First-principles data

GdHfTa3C5 (R3m, #160)
functional: DFT-r2SCAN
bulk modulus B: 266 GPa

HgHfF6 (R-3, #148)
functional: r2SCAN+U
formation energy per atom: -3.12 eV/atom

ZrTaN3 (Pnma, #62)
functional: DFT-r2SCAN
crystallographic density Dx: 9.05 g cm⁻³
cohesive energy Ec: 7.10 eV/atom

Tl2MnF6 (P-3m1, #164)
functional: DFT-PBE
calculated band gap Eg: 2.42 eV

LiTi2Cl6 (R3, #146)
functional: r2SCAN+U+rVV10
signed distance to the hull of all other phases (positive above): 27 meV/atom

Gd4TeSeS4 (P2/m)
functional: r2SCAN+D3
net magnetization: 0.00 Bohr magnetons per atom

OH2SeCl4 (P1)
functional: r2SCAN+D4
atomic volume: 21.0 A^3/atom

BeCN2H(NH2) (Cc, #9)
functional: DFT-PBE
crystallographic density Dx: 1.11 g cm⁻³
cohesive energy Ec: 4.67 eV/atom

ZnBe2N2 (Imm2)
functional: DFT-r2SCAN
crystallographic density Dx: 3.19 g cm⁻³
signed distance to the hull of all other phases (positive above): 116 meV/atom
cohesive energy Ec: 4.44 eV/atom

Rb2CuCl4 (Cmce, #64)
functional: r2SCAN+rVV10
formation energy per atom: -1.69 eV/atom

BaNiSb (P-6m2)
functional: r2SCAN+rVV10
remark: the magnetic order is undecided
site magnetic moment (max.): 0.14 Bohr magnetons
spontaneous magnetization: 0.02 T
magnitude of the spin polarisation P at the Fermi energy: 39 %
energetic preference for ferromagnetism over the lowest-lying alternative ordering: 0.0 meV per magnetic atom

ClO2F (P2_12_12_1, #19)
functional: r2SCAN+D4
net magnetization: 0.00 Bohr magnetons per atom

HfZrOs2 (Fm-3m, #225)
functional: DFT-r2SCAN
crystallographic density Dx: 15.60 g cm⁻³
signed distance to the hull of all other phases (positive above): 2 meV/atom
cohesive energy Ec: 7.77 eV/atom
density of states at the Fermi level: 0.14 per eV per atom

KBiCdO4 (P2/m, #10), NM calculation
functional: r2SCAN+rVV10
atomic volume: 14.9 A^3/atom

Ba3Mn2Hg2As2 (I4/mmm, #139)
functional: DFT-r2SCAN
calculated band gap Eg: 0.00 eV

AlPS4 (I-4)
functional: r2SCAN+rVV10
net magnetization: 0.00 Bohr magnetons per atom

SrEu(CO3)2 (P3m1, #156)
functional: DFT-r2SCAN
remark: the magnetic order is undecided
net magnetization: 0.70 Bohr magnetons per atom

VRuP (Pmmn)
functional: DFT-PBEsol
crystallographic density Dx: 7.94 g cm⁻³
density of states at the Fermi level: 0.91 per eV per atom

CsVMoCl6 (P3m1, #156)
functional: r2SCAN+U+rVV10
site magnetic moment (max.): 2.41 Bohr magnetons
spontaneous magnetization: 0.00 T
energetic preference for ferromagnetism over the lowest-lying alternative ordering: -154 meV per magnetic atom

ZrFe4Co6Pd (P4/mmm, #123)
functional: DFT-PBE
calculated band gap Eg: 0.00 eV

La8Ge3I8 (P-3m1, #164)
functional: DFT-r2SCAN
crystallographic density Dx: 5.07 g cm⁻³
signed distance to the hull of all other phases (positive above): 86 meV/atom
cohesive energy Ec: 4.23 eV/atom
density of states at the Fermi level: 0.46 per eV per atom

MgSO3·5H2O (P1, #1), NM calculation
functional: r2SCAN+rVV10
formation energy per atom: -1.30 eV/atom

KNa2CuO2 (Pnnm)
functional: DFT-r2SCAN
net magnetization: 0.00 Bohr magnetons per atom

Mg2ZnN2 (R-3m, #166)
functional: DFT-r2SCAN
net magnetization: 0.00 Bohr magnetons per atom

KIr2P2 (I4/mmm, #139)
functional: DFT-r2SCAN
atomic volume: 20.3 A^3/atom

LuOF (R-3m, #166)
functional: DFT-HSE06
calculated minimum direct band gap: 7.05 eV

Li6Ge2O7 (C2/c, #15)
functional: DFT-r2SCAN
formation energy per atom: -2.04 eV/atom

Na2Mg6O7 (R-3m, #166)
functional: DFT-r2SCAN
net magnetization: 0.00 Bohr magnetons per atom

Ir4ZnB3 (Amm2, #38)
functional: DFT-PBE
atomic volume: 11.7 A^3/atom
expt.: Ir4ZnB3 (Pmmm): volume 11.44 Å³/atom (diffraction)

PbSnTeSe (R3m, #160)
functional: r2SCAN+rVV10
calculated band gap Eg: 0.27 eV

SnGeI4F4 (Cmmm, #65)
functional: r2SCAN+rVV10
formation energy per atom: -1.40 eV/atom

Rb3Au3Bi2 (R-3m, #166)
functional: r2SCAN+rVV10
formation energy per atom: -0.41 eV/atom